First-principles data

Compound, Symmetry, System, Theory, Remark, Result, experiment
ZnCdAs2P2, P1, -, PET-MAD-S 1.6 (machine-learned potential), -, volume 22.0 Å³ per atom, -
LaIrZn, P-6m2, +2.4% uniaxial deformation along [1-100], PBEsol, doubtful: a reported test of magnetic order or of stability may not show what is said of it, energy relative to the unstrained cell 0.064 meV/atom, -
LiScPtSn, F-43m, +2% biaxial strain in the (001) plane, MACE-MPA-0 (machine-learned potential), -, volume 17.5 Å³ per atom, -
zinc monoxide (ZnO), F-43m, +1.5% uniaxial deformation along [001], PBEsol+D3, -, volume 11.7 Å³ per atom, unstrained ZnO (P63mc): volume = 11.80 Å³/atom (diffraction)
TiNb5C3, P31m, -, r2SCAN, -, density of states within about 0.4 eV of the Fermi level 0.535 states/eV per atom; highest zone-centre vibration of the computed cell 647.1 cm⁻¹, -
Al2BiSbTe4, P2/m, at 2 GPa, r2SCAN, without LO-TO splitting, highest zone-center phonon frequency 256 cm⁻¹, -
Be2Zn2SeS3, C2, -, HSE06, -, mean electron effective mass 0.37 electron masses, -
Mo3Rh2Pt, P-6m2, -, HSE06, -, calculated band gap 0.00 eV, -
SnSi4C5, I-4m2, -, optB88-vdW, doubtful: it includes the strain energy of another functional's geometry, formation energy 0.01 eV per atom, -
Cu2CdO4, I41/amd, -, PBEsol, doubtful, hole mass (harmonic mean over directions) 1.779 m_e, -
BaCuAg, Amm2, -, HSEsol, -, calculated band gap 0.00 eV, -
PdCuAsS, P4/nmm, -, PBEsol, -, elastic constant C44 6.69 GPa; Poisson's ratio (Hill average) 0.432; longitudinal speed of sound in a polycrystal 4.073 km/s; transverse speed of sound in a polycrystal 1.413 km/s; elastic Debye temperature 175.7 K, -
CdZn4Se5, R3m, -0.75% biaxial strain in the (0001) plane, rev-vdW-DF2, -, calculated band gap 0.69 eV, "Cd0.2Zn0.8Se (alloy, zincblende, F-43m): band gap = 2.37 eV (film, 300 K, spectroscopic ellipsometry)"
Zn3STe2, P-3m1, -, r2SCAN+D3(BJ), doubtful: it includes the strain energy of another functional's geometry, formation energy -0.34 eV per atom, -
CaSr2As2, P-3m1, -, HSE06, -, calculated band gap 1.16 eV, -
Pt3S2Se4, Cm, -, LDA, -, density of states within about 0.4 eV of the Fermi level 0.204 states/eV per atom, -